When Nb₆GaC₄ (#63) is calculated with r²SCAN, the mean ε2 of the transitions between bands from 800 to 2500 nm is 46.4, the mean absorption of a small sphere in water from 700 to 1350 nm is 4.7 μm² per μm³ and the mean absorption of a small sphere in water from 400 to 700 nm is 12.6 μm² per μm³.

When Sr2NiMoO6 (I4/m) is calculated with r2SCAN+U, with HSE06's ε∞, the highest vibration at Γ, with the longitudinal shift is 819 cm⁻¹.

We ran r2SCAN+rVV10 on A15 V₃Co and found that its shear modulus is 123 GPa and its Young's modulus is 314 GPa.

When RbCu3Se2 (P-3m1) is calculated with HSE06, the calculated least direct gap is 2.87 eV, the density is 4.14 g/cm³ and the energy above competing phases is -30 meV/atom.

We ran r2SCAN+rVV10, with independent particles on In5Bi3 (I4/mcm) and found that its film's extinction coefficient k at 193 nm is 1.90 and its film's refractive index n at 193 nm is 0.39.

We ran G0W0@r2SCAN (with r2SCAN's spin-orbit coupling added) on ScGa3N4 (Cm) and found that its calculated least direct gap by G0W0 with spin-orbit coupling is 3.61 eV and its calculated excess of the least direct gap over the band gap by G0W0 with spin-orbit coupling is 0.10 eV.

When Li₈TaO₆ (#2) is calculated with r2SCAN, with HSE06's ε∞, the highest vibration at Γ, with the longitudinal shift is 793 cm⁻¹ and the static birefringence is 0.38.

We ran r2SCAN, with independent particles on Zr3Zn3C (Fd-3m) and found that its film's extinction coefficient k at 365 nm is 2.30 and its film's refractive index n at 365 nm is 2.76.

We ran HSE06 on Dy₃GaS₆ (#36) (remark: 4f levels left out) and found that its calculated least direct gap is 3.04 eV and its calculated band gap with spin-orbit coupling is 2.98 eV. Experiment gives Dy3GaS6 (Cmc21) a band gap of 2.8 eV (powder, optical absorption edge).

We ran r²SCAN on YCo₂SiC (#63) and found that its volume is 12.8 Å³/atom.

When Hf₅C₄N (#71) is calculated with r²SCAN, the shear modulus is 205 GPa and the Young's modulus is 484 GPa.

When CaSb₂Te₄ (#166) is calculated with r2SCAN with independent particles and HSE06's gap, where absorption reaches 1 per μm, the photon energy at which absorption reaches 1 per μm is 0.74 eV.